{"compound": "ordered Sn₀.₅Ge₀.₅C₂", "space_group": "#156", "method": "HSE03", "calculated band gap [eV]": 0.5}
{"compound": "2H-WSe2", "space_group": "P63/mmc", "measured": "smallest direct gap = 1.71 eV (2H, 77 K, A exciton transition energy, exciton binding not added)", "method": "B3PW91", "calculated smallest direct gap [eV]": 2.437}
{"compound": "1T-HfS₂", "system": "+2.25% shear strain between [1-100] and [0001]", "method": "PBE0", "calculated smallest direct gap [eV]": 3.495}
{"compound": "baddeleyite-type TiO₂", "space_group": "#14", "system": "at 10 GPa", "measured": "TiO2 (anatase, I41/amd) at ambient pressure: smallest direct gap = 3.98 eV (experiment quoted from earlier work)", "method": "DFT (PBE)", "calculated smallest direct gap [eV]": 2.250}